Experiment gives bulk CdTe (sphalerite, F-43m) a band gap of 1.5 eV (at Γ). A (110)-oriented surface of CdTe (cadmium telluride) (d<sub>slab</sub> = 18.4 Å) was studied in HSE06@PBE, where its theoretical E<sub>g</sub>^dir equals 1.839 eV. A (11-20)-oriented surface of Co<sub>2</sub>NiSi<sub>6</sub> (P-3m1, #164) (d<sub>slab</sub> = 7.5 Å) was studied in GGA-PBEsol, where its E<sub>vac</sub> − E<sub>F</sub> equals 5.06 eV. A (11-20)-oriented surface of Ga<sub>3</sub>PAsSb (P3m1, #156) (d<sub>slab</sub> = 6.0 Å) was studied in MACE-MPA-0 (machine-learned potential), where its surface formation energy equals 0.50 J m-2. PbGe<sub>11</sub> (P3m1, #156) was studied in GGA-PBEsol, where its unit-cell parameter a equals 4.058 angstrom and its c equals 20.31 angstrom. A (11-20)-oriented surface of ordered MgTe<sub>0.25</sub>Se<sub>0.75</sub> (R3m, #160) (d<sub>slab</sub> = 8.7 Å) was studied in HSE, where its theoretical E<sub>g</sub>^dir equals 3.153 eV. Within r²SCAN, Fe incorporated on the Cr sublattice in calcite-type chromium borate (1-in-8 replacement) is found to have a substitution energy E<sub>sub</sub> of 3.00 eV. As measured, CsTlCl3 (perovskite) has an optical gap of 2.5 eV (approximate). CsTlCl<sub>3</sub> (cesium thallium trichloride) (Fm-3m, #225) was studied in GGA-PBEsol, where its theoretical band gap equals 0.72 eV. Experiment gives bulk InGaS3 (P61) a band gap of 2.73 eV (imaging spectroscopic ellipsometry). A (11-20)-oriented surface of InGaS<sub>3</sub> (R3c, #161) (d<sub>slab</sub> = 12.7 Å) was studied in PBE0@PBE, where its theoretical band gap equals 3.16 eV. Within DFT-LDA, Ag incorporated on the Pd sublattice (site 2 of 3) in NiPd (P4mm, #99) (with 16.7% silver) is found to have an electronic DOS in a window of about ±0.4 eV centered on the Fermi energy of 1.423 states/eV per atom, a total spin moment m<sub>s</sub> of the cell of 5.179 Bohr magnetons and a max. atomic spin moment m<sub>s</sub> of 0.717 Bohr magnetons. A thin (10-10)-oriented layer of InAs (indium arsenide) (about 8 Å thick, with antimony in place of the outermost arsenic) was studied in HSE06@PBE, where its theoretical E<sub>g</sub>^dir equals 0.737 eV. GeSi<sub>5</sub> (Pm, #6) was studied in PBE0@PBE, where its theoretical band gap equals 1.63 eV. A (110)-oriented surface of ordered Ta<sub>0.5</sub>Nb<sub>0.5</sub>C (P4/mmm, #123) (d<sub>slab</sub> = 8.9 Å) was studied in GGA-PBEsol, where its surface formation energy equals 1.78 J m-2.